Computed values

r²SCAN gives rhombohedral AlBAs2 (R3m, no. 160) ([1-100] axis strained uniaxially by -1%) a volume per atom of 18 Å^3/atom. SevenNet-0 (machine-learned potential) predicts that tetragonal HfOTe (P4/nmm, no. 129) has a volume per atom of 19 Å^3/atom. r²SCAN-L gives HfNiP (P-6m2) (-1.2% biaxial strain in the (0001) plane) a volume per atom of 14 Å^3/atom. GGA-PBEsol gives rhombohedral Nb4Rh intermetallic (R-3m, no. 166) a volume per atom of 17 Å^3/atom. Measurements on FeGa2S4 (P-3m1) find a volume of 19.91 Å³/atom (diffraction). r²SCAN predicts that FeGa2S4 (P-42m) (remark: not the ground state) has a volume per atom of 21 Å^3/atom. rev-vdW-DF2 predicts that trigonal zinc aluminum tin oxide (ZnAl2SnO6) (P-3m1, no. 164) has a volume per atom of 11 Å^3/atom. PBEsol+D3 gives trigonal Mg2Cd2S3Se (P3m1, no. 156) a volume per atom of 24 Å^3/atom. In the lab, Li2TiO3 (C2/c) shows a volume of 8.86 Å³/atom (diffraction). SevenNet-0 (machine-learned potential) predicts that orthorhombic lithium titanium oxide (Li2TiO3) (Cmmm, no. 65) has a volume per atom of 10 Å^3/atom.